Computed values

DFT (r2SCAN) gives MgMoO3 (P-1, No. 2) a mean atomic volume of 10.6 Å³ per atom.
r2SCAN+rVV10 gives Ba2P2Se6 (P21/c) a formation energy per atom of -1.22 eV atom⁻¹.
r2SCAN+rVV10 predicts that GeO4Sn (P21/c, No. 14) has a mean atomic volume of 10.6 Å³ per atom.
DFT (r2SCAN) gives AcPd2Al3 (Cmcm) a magnetic moment of 0.00 μ_B/atom.
r2SCAN, with faces that a learned potential relaxed and DFT didn't predicts that CuF6Nb (P-31c, No. 163) has an E_form of a 5 nm particle from MLFF-relaxed slabs not re-relaxed in DFT of -2.805 eV atom⁻¹.
learned potential, on a structure that it relaxed and DFT didn't predicts that the (112) As2CuDy surface (P4/nmm, No. 129) has a H adsorption energy from a machine-learned potential (geometry optimized with that potential, not DFT) of -0.30 eV, a MLIP adsorption energy of CH3 at the MLIP-relaxed geometry, without DFT relaxation of 0.72 eV and a MLIP adsorption energy of H relative to that of CH3 (MLIP-relaxed structure, no DFT relaxation) of -1.02 eV.
r2SCAN+rVV10 predicts that In2GaAlO6 (P-6m2) has a density of 6.31 g cm⁻³, an E_hull (compound itself excluded from the hull) of 18 meV per atom and a cohesive energy (E_coh) of 5.23 eV atom⁻¹.
vdW-DF-cx predicts that F2LaOTl (R-3m, No. 166) has a mean atomic volume of 19.0 Å³ per atom.
VASP (PBEsol, Makov-Payne) predicts that threefold oxygen vacancy next to both dopants in (Sc, Sr) co-doped HfO2 at Δμ(O) = −1 eV has a thermal ionization energy of the first trapped electron of 0.340 eV, an ionic relaxation energy for the first excess electron of 1.01 eV and an Eb of 2.80 eV.
a hybrid's calculation of manganese's light (HSE06 ΔSCF on r2SCAN+U's structure, scaled to measurement) gives AlLa3MgS7 (P63, No. 173) a luminescence energy of divalent manganese of 1.51 eV.
Our DFT code (PBEsol) gives the Si(001) slab with 1 extra C, 2 extra H and 2 missing Si (model 178420) an energy relative to the starting structure of 0.21 eV.
DFT (r2SCAN) predicts that Ti2In2N (P-3m1) has a density of 6.89 g cm⁻³, a cohesive energy (E_coh) of 4.64 eV atom⁻¹ and a density of states at the Fermi level of 0.833 per eV per atom.
DFT (PBE) gives CsBaPtAu (P21/m) a density of 7.67 g cm⁻³, an E_hull (compound itself excluded from the hull) of 57 meV per atom, a cohesive energy (E_coh) of 3.31 eV atom⁻¹ and a density of states at the Fermi level of 0.28 per eV per atom.
r2SCAN+rVV10 predicts that sulvanite-type copper vanadium selenide has a static relative permittivity of 8.4.
HSE06, with the vacuum from r2SCAN+rVV10 gives the (001) zirconium nitride fluoride surface (P-421m, No. 113) an IP (HSE06, most stable facet) of 8.70 eV and an EA (HSE06) of 5.59 eV.
DFT (r2SCAN) gives AcAuAl (Pnma) a magnetic moment of 0.00 μ_B/atom.
r2SCAN+rVV10 gives C6Cs (P63/mmc, No. 194) a mean atomic volume of 13.5 Å³ per atom.
Our DFT code (PBE) predicts that Pd/Rh/Ag(111) has a normalized first moment of the d-projected DOS of -1.91 eV, a min. ΔEex with the 2nd layer of -0.12 eV, an OH adsorption energy minus the scaling prediction of -0.22 eV and an oxygen reduction overpotential of 1.34 V.
DFT (r2SCAN) predicts that V3Zn2Ga7 (P4/mmm) (remark: the magnetic order is undecided) has a maximum magnetic moment on an individual atom of 0.49 Bohr magnetons, a μ_0M_s of 0.03 T, an absolute spin polarisation at the Fermi level of 25 % and an energy of the lowest non-ferromagnetic order relative to the ferromagnetic state of 1 meV per magnetic atom.
DFT (PBE) gives NbPS (Immm, No. 71) a formation energy per atom of -0.85 eV atom⁻¹.
HSE06 defect energies with mass action gives WS2–30% WSe2 solid solution with 10^20.6 cm⁻³ Ta doping, grown at 1100 °C (anion share 0.7) (remark: in holes, at the solubility limit) a log₁₀(doping limit/cm⁻³) of 20.84.
r2SCAN+rVV10 predicts that NbPbTa2 (P4/nmm, No. 129) has a formation energy per atom of 0.11 eV atom⁻¹.
DFT (r2SCAN) gives Na2O3Sn2 (Pmc21, No. 26) a density of 4.43 g cm⁻³, an E_hull (compound itself excluded from the hull) of 149 meV per atom and a cohesive energy (E_coh) of 3.96 eV atom⁻¹.
r2SCAN+rVV10 predicts that the (0001) surface of InSnAsO6 (P312) has a surface energy γ of 1.38 J/m2.